DFT results

Compound; Space group; Case; Theory; Volume per atom [A^3/atom]; expt.
NaYMn2O6; P-6m2; -; SevenNet-l3i5 (machine-learned potential); 11.5; -
Li3PS4; I-42m; -; r²SCAN; 19.5; -
M'-type YTaO4; -; at 2.5 GPa; SevenNet-l3i5 (machine-learned potential); 12.4; YTaO4 (P2/c) at ambient pressure: volume = 12.21 Å³/atom (diffraction)
SiGe; Amm2; +2.4% biaxial strain in the (100) plane; Tersoff (force field); 22.0; -
Ni3InBi; P-6m2; -; LDA; 15.7; -
TiVAl2; P4/mmm; -; r²SCAN; 15.0; -
Al3Ni2; R-3m; +2% biaxial strain in the (11-20) plane; GGA-PBEsol; 13.6; -
HfZr3S8; I-42m; at 0.5 GPa; GGA-PBE; 20.8; -
GaAl7P8; Pm; -1% uniaxial strain along [010]; PET-MAD-S 1.6 (machine-learned potential); 20.5; -
Cd2Hg3S3Se2; R3m; -; Stillinger-Weber (force field); 26.2; -
NbPO5; P4/nmm; -2% biaxial strain in the (001) plane; PET-OMat-S (machine-learned potential); 12.6; unstrained NbPO5 (P4/n): volume = 11.97 Å³/atom (298 K, diffraction)
Sc2AlN3; P-3m1; -; LDA; 9.9; -